In experiments on Bi2Te3 (R-3m), the volume is 33.87 Å³/atom (diffraction). With PET-OMAD-S+D3(BJ) (machine-learned potential), we obtain for the bismuth telluride Bi2Te3 in R-3m, #166 an average volume per atom of 32 Å³/atom.
Calculations on the Pt-Ni-Al compound Pt3NiAl4 in R3, #146 with PET-OMat-S (machine-learned potential) yield a heat of formation of -0.9 eV per atom.
With r2SCAN, we obtain for Ca3AsBr3 in Pm-3m an incompressibility of 38 GPa.
With PBEsol+D3, we obtain for an atomically thin sheet of cadmium iodide CdI2 an electron affinity (EA) of 3.6 eV.
Calculations on an atomically thin sheet of indium gallium telluride InGaTe2 with LDA (remark: without LO-TO splitting) yield a maximum zone-center phonon frequency (no LO-TO splitting) of 252 cm⁻¹.
With PBEsol, we obtain for β-Ge3N4 in P6_3/m, #176 ((0001) biaxial strain, ε_∥ = +1.5%, ε_⊥ = 0) an E_strain of 7.623 meV per atom and an average in-plane stress (tensile positive) of 6.387 GPa.
With PBEsol, we obtain for In4PAs3 in Amm2, #38 a unit-cell parameter a of 4.271 Å, a cell parameter along the b axis of 8.546 Å, a c-axis length of 12.07 Å, a crystal density of 5.392 g/cm^3 and a mean nearest-neighbour distance of 2.595 Å.
In the lab, Ti (Im-3m) shows a volume of 17.68 Å³/atom (298 K, diffraction). Calculations on bcc Ti with PBE yield an average volume per atom of 17 Å³/atom.
With PBE, we obtain for the copper indium tin oxide CuIn2SnO6 in P-6m2, #187 a heat of formation of -1.2 eV per atom.
In experiments on unstrained SrZrO3 (Pnma), the volume is 13.79 Å³/atom (diffraction). With r2SCAN, we obtain for SrZrO3 in Pnma (-3% uniaxial strain along [010]) an average volume per atom of 14 Å³/atom.
Calculations on CaH2GeO4 in I-42d, #122 (under 6 GPa) with optB88-vdW yield a theoretical VBM–CBM gap of 4.4 eV.
Calculations on MgAg2GeTe4 in I-4, #82 with PET-MAD-S 1.6 (machine-learned potential) (remark: without LO-TO splitting) yield a maximum zone-center phonon frequency (no LO-TO splitting) of 256 cm⁻¹.
With LDA, we obtain for an atomically thin sheet of nickel telluride NiTe a vacuum work function of 4.6 eV.
In experiments on Ga0.5In0.5Sb (alloy, F-43m), the band gap is 0.43 eV. With r2SCAN0, we obtain for CuAu-ordered GaInSb2 a theoretical VBM–CBM gap of 0.8 eV.
With HSE06@PBE, we obtain for the strontium iodide SrI2 in Pnma, #62 (uniaxially strained by +1.5% along [100], zero transverse strain) a theoretical E_g^dir of 4.679 eV.
Calculations on the titanium ruthenium oxide TiRuO4 in P-42_1m, #113 (+1% biaxial strain parallel to (100)) with MACE-MPA-0 (machine-learned potential) yield an average volume per atom of 11 Å³/atom.
Calculations on the tantalum nitride TaN in P-6m2, #187 (in the unit cell of VN) with PET-OMat-S (machine-learned potential) yield a single-crystal elastic constant C44 of 472.2 GPa.
With PBEsol, we obtain for Y2AlN3 in P63mc a shear modulus (VRH average) of 37.23 GPa, a Hill-averaged Young's modulus of 102.0 GPa, a single-crystal elastic constant C11 of 180.0 GPa, a single-crystal elastic constant C12 of 110.4 GPa and a single-crystal elastic constant C13 of 113.2 GPa.
Calculations on Ga6Sb5Bi in P-4m2, #115 with PBEsol (remark: doubtful: it includes the strain energy of another functional's geometry) yield a heat of formation of -0.1 eV per atom.
Experiment gives SiC (P3m1) a volume of 10.34 Å³/atom (diffraction). Calculations on 21R-SiC in R3m, #160 with PET-OMat-S (machine-learned potential) yield an average volume per atom of 10 Å³/atom.
With r2SCAN, we obtain for the potassium scandium zirconium oxide KScZr2O6 in Pmm2, #25 (under 12 GPa) an average volume per atom of 13 Å³/atom.
With SevenNet-l3i5 (machine-learned potential), we obtain for the tungsten cobalt silicide WCoSi4 in P4/mmm, #123 (remark: without LO-TO splitting) a maximum zone-center phonon frequency (no LO-TO splitting) of 396 cm⁻¹.
Calculations on CsCl-type CoAl with LDA (remark: without LO-TO splitting) yield a maximum zone-center phonon frequency (no LO-TO splitting) of 347 cm⁻¹.
Calculations on antifluorite Mg2Sn in Fm-3m with PBE (remark: doubtful) yield an electronic density of states near the Fermi level (within about 0.2 eV) of 0.079 states/eV per atom.
Experiment gives Fe (Im-3m) a longitudinal speed of sound of 5960 m/s and a transverse speed of sound of 3240 m/s (293 K). Experiment gives Fe (phase not stated) a Debye temperature of 453 K (32 to 95 K, calorimetric, fit over the temperature range). Experiment gives Fe (α, bcc, Im-3m) a Poisson's ratio of 0.28. With PBEsol, we obtain for Fe in Fm-3m (remark: doubtful) a single-crystal elastic constant C44 of 267.0 GPa, a ν_VRH of 0.252, a polycrystalline longitudinal sound velocity of 7.803 km/s, a polycrystalline transverse sound velocity of 4.490 km/s and an elastic-constant Debye temperature T_D of 692.6 K.
In experiments on PdFe (P4/mmm), the ordered moment is 3.01 μB (for Fe, extrapolated from room temperature to 0 K, by neutron diffraction). Calculations on L10 PdFe in P4/mmm, #123 (AFM stacking of FM (110) layers) with PBEsol yield a maximum site-projected spin moment of 2.740 Bohr magnetons and a relative energy vs. the run started from ferromagnetic order of 310.5 meV per Fe atom.
With r2SCANh, we obtain for the copper manganese oxide CuMnO2 in P-1, #2 (under 1.5 GPa) a theoretical VBM–CBM gap of 1.7 eV.
Calculations on trigonal Li2ZrF6 with PBEsol (remark: doubtful) yield a m_h* (harmonic average over directions) of 2.247 m0.
With r2SCAN, we obtain for Hf2TaS5Se in Cm, #8 (-1.5% biaxial strain parallel to (001)) an electronic density of states near the Fermi level (within about 0.2 eV) of 0.271 states/eV per atom.
With MEAM (force field), we obtain for V2Ni in Fm-3m (at 3 GPa) an average volume per atom of 15 Å³/atom.
Calculations on GeSiS2Se2 in C2, #5 (ordering with C2 symmetry, 50% of pairs unlike) with PET-OMAD-S (machine-learned potential) yield an average volume per atom of 24 Å³/atom.
With GLLB-SC, we obtain for Hf2GeSiO8 in Cmm2, #35 ([001], [100] shear strain component = +3.6%) a conduction-band effective mass of 0.60 m0.